When wurtzite gallium arsenide is calculated with GFN1-xTB (tight binding), the atomic volume is 24.1 A^3/atom. Experimentally, GaAs (F-43m) has a volume of 22.59 Å³/atom (diffraction).

We ran vdW-DF-cx on InGaS2 (P-6m2, hexagonal) and found that its atomic volume is 23.9 A^3/atom.

When BaPbZr2O6 (Amm2, orthorhombic) is calculated with r²SCAN, the atomic volume is 14.8 A^3/atom.

When SnGeSi6 (Cm) (-0.8% biaxial strain in the (010) plane) is calculated with PET-MAD-S 1.6 (machine-learned potential), the atomic volume is 21.9 A^3/atom.

When dihafnium sulfide (P63/mmc, hexagonal) (ε_biax = +0.5% in the (11-20) plane) is calculated with PET-OMat-S (machine-learned potential), the atomic volume is 19.6 A^3/atom.

When Ti3W2Al11 (P4mm, tetragonal) is calculated with PET-MAD-S 1.6 (machine-learned potential), the atomic volume is 15.3 A^3/atom.

When bcc cesium (uniaxial strain ε = -1.6% along [001]) is calculated with r²SCAN, the atomic volume is 122.8 A^3/atom. In experiments on unstrained Cs (Im-3m), the volume is 110.45 Å³/atom (5 K, diffraction).

We ran r²SCAN on silver nitrate (R-3c, rhombohedral) and found that its atomic volume is 13.0 A^3/atom. In the lab, AgNO3 (Pbca) shows a volume of 12.97 Å³/atom (diffraction).

When RuCo2Si6 (P-3m1, trigonal) is calculated with GGA-PBEsol, the atomic volume is 13.2 A^3/atom.

We ran GGA-PBEsol on In2Ga2SbAs3 (Pm, monoclinic) and found that its atomic volume is 26.8 A^3/atom.

When Ti4NbN5 (C2/m, monoclinic) (ε_biax = -1% in the (010) plane) is calculated with GGA-PBEsol, the atomic volume is 9.4 A^3/atom.

When alpha-quartz beryllium fluoride (P3121, trigonal) (ε_biax = -0.75% in the (0001) plane) is calculated with GGA-PBEsol, the atomic volume is 11.1 A^3/atom. Experimentally, unstrained BeF2 (P3121) has a volume of 11.21 Å³/atom (100 K, diffraction).

When MnP-type palladium monogermanide (uniaxial strain ε = -0.5% along [100]) is calculated with SevenNet-0 (machine-learned potential), the atomic volume is 16.6 A^3/atom. In experiments on unstrained PdGe (Pnma), the volume is 15.75 Å³/atom (diffraction).

When ZrTa4C5 (C2/m, monoclinic) (ε_biax = +1.6% in the (001) plane) is calculated with r²SCAN, the atomic volume is 11.7 A^3/atom.

When TaTi3C4 (Pm-3m) is calculated with rVV10, the atomic volume is 10.6 A^3/atom.

When SrAl4 (I4/mmm, tetragonal) (uniaxial strain ε = -3% along [001]) is calculated with revPBE+D3(BJ), the atomic volume is 20.8 A^3/atom.